Calculated properties

compound  symmetry  system  method  remark  result  measured
SnGe2SeTe2(0 1 0)  Cm, no. 8  8.4 Å thick layer  GGA-PBEsol  -  ionization energy 4.5 eV  -
MnFe3Te4  P-43m, no. 215  -  WC  not the ground state  electronic density of states near the Fermi level (within about 0.4 eV) 1.173 states/eV per atom; near-E_F spin polarization -33.94 %; largest local magnetic moment (spin contribution) 2.299 μ_B  -
Y2Au3Al4Sn  P-4m2  neutral Al-on-Y antisite, 40-atom cell  HSE  -  electronic density of states near the Fermi level (within about 0.4 eV) 0.255 states/eV per atom  -
Mn2SnF6  P-31m, no. 162  -  HSE  -  lattice parameter a 5.590 Å; lattice constant c 5.089 Å  -
ScHfZn2(1 1 0)  P4/mmm, no. 123  6.9 Å thick layer  HSE  -  electronic density of states near the Fermi level (within about 0.2 eV) 0.803 states/eV per atom  -
HfCrS2Te2  P2/m  sheet, 1 layer  r2SCAN+rVV10  -  electronic density of states near the Fermi level (within about 0.2 eV) 0.317 states/eV per atom; near-E_F spin polarization 51.78 %; largest local magnetic moment (spin contribution) 2.941 μ_B  -
Pb2SeTe(1 0 0)  I41/amd, no. 141  12.6 Å thick layer  BLYP  -  calculated minimum direct band gap 1.004 eV  bulk PbSe0.5Te0.5 (alloy, Fm-3m): band gap 0.3 eV (300 K, optical gap)
CaBi2ZrO6  R3, no. 146  Sn replacing Bi (site 2 of 2), sublattice concentration 1/8  HISS  doubtful  calculated width of the largest electronic gap close to E_F 1.968 eV  -
Ga5AlPNAs4  Cm, no. 8  -  mBEEF  doubtful: it includes the strain energy of another functional's geometry  E_f -0.4 eV per atom  -
marcasite-type RuN2  -  -  PBEsol+DMFT  -  largest local d moment surviving at long times in the paramagnet 0.141 μ_B; maximum instantaneous local moment of a d shell 1.466 μ_B  -
IrPdCuGa  F-43m, no. 216  -  r²SCAN  -  volume per atom 13 Å³/atom  -
MnRhCoGa(1 1 0)  F-43m, no. 216  6.2 Å thick layer  HSE  doubtful: it includes the strain energy of another functional's geometry  specific surface energy 1.6 J/m2  -
Ti4TaN4  I4/m, no. 87  -  GAM  doubtful: it includes the strain energy of another functional's geometry  E_f -0.9 eV per atom  -
Ni4AgAl5  P4/mmm, no. 123  neutral Ag-site vacancy, 40-atom simulation cell, with respect to the elemental phases  BLYP  doubtful: it includes the strain energy of another functional's geometry  defect formation enthalpy ΔH_f -0.5 eV  -
Ti2Pt3Cu3(10-10)  R32, no. 155  10.1 Å thick layer  r²SCAN  -  average nearest-neighbor distance 2.520 Å; film thickness t from the outermost nuclear positions 8.710 Å; shortest interatomic distance 2.468 Å  -
ScRhSi3  Cmmm  (100) surface, 7.8 Å film  r²SCAN  -  specific surface energy 1.5 J/m2  -
Co2AgNi6Cu6  Fmm2  -  r2SCAN+rVV10  doubtful: it includes the strain energy of another functional's geometry  E_f 0.1 eV per atom  -
MgZn2Se3  I-4m2  (100) surface, 4.0 Å film  HSE03  doubtful: it includes the strain energy of another functional's geometry  specific surface energy 0.3 J/m2  -
Ba5InGa2  Fmmm, no. 69  Zn replacing Ga, sublattice concentration 1/8  r2SCAN+SOC  -  electronic density of states near the Fermi level (within about 0.4 eV) 1.032 states/eV per atom  -
H3OBr  -  neutral H vacancy in a sheet, 35-atom cell, from the pure elements  MS-B86bl  doubtful: it includes the strain energy of another functional's geometry  defect formation enthalpy ΔH_f 1.9 eV  -
RhNi3Se8  P-3m1, no. 164  -  r2SCAN+D3(BJ)  -  volume per atom 18 Å³/atom  -
HgZn3SeTe3  Amm2, no. 38  neutral Zn-site vacancy (next to 1 Se and 3 Te), 32-atom simulation cell, with respect to the elemental phases  r²SCAN  -  defect formation enthalpy ΔH_f 2.1 eV  -
W3MoSeTe7  P3m1, no. 156  -  DSH  -  calculated width of the largest electronic gap close to E_F 0.973 eV; calculated ε(lowest unoccupied) − ε(highest occupied) 0.973 eV  -
Pb2HgO2Cl2  C2/m, no. 12  -  HSE03  -  calculated minimum direct band gap 3.135 eV  -
Nb2IrCo3(10-10)  P63/mmc, no. 194  4.1 Å thick layer  r2SCAN+rVV10  -  specific surface energy 3.0 J/m2  -
SrZnO2(1 0 0)  Pnma, no. 62  5.8 Å thick layer  HSE  doubtful: the cells may differ in a second way, such as a distortion that only some of them made, so their differences needn't come from the stated change  calculated E_g 3.0 eV  SrZnO2 (Pnma): band gap 3.95 eV (nanostructure, optical absorption edge)
In3AsS2(0 1 0)  Immm, no. 71  11.1 Å thick layer  DFT-LDA  -  WF 4.2 eV  -
FeCo2Ni  P4/mmm, no. 123  Ga replacing Fe, sublattice concentration 1/8  PBEsol+DMFT  -  largest local d moment surviving at long times in the paramagnet 2.084 μ_B; maximum instantaneous local moment of a d shell 2.499 μ_B  -
YRhZn  -  (10-10)-oriented film, slab thickness of about 12 Å, indexed in the ordered cell, Rh atoms nearest the surface replaced with Pd  HISS+SOC  doubtful  electronic density of states near the Fermi level (within about 0.2 eV) 0.395 states/eV per atom  -
CdSn3Te4(1 1 0)  P4/mmm, no. 123  12.4 Å thick layer  HSE  doubtful  electron affinity (EA) 4.1 eV  -
Al4NAs3  C2, no. 5  neutral interstitial Al, 48-atom simulation cell  GGA-PBEsol  -  maximum host-atom displacement 1.879 Å  -
CaO2  C2/c, no. 15  Y replacing Ca, doped with 12.5% yttrium  r²SCAN  -  net magnetic moment of the simulation cell (spin only) 1 μ_B; largest local magnetic moment (spin contribution) 0.228 μ_B  -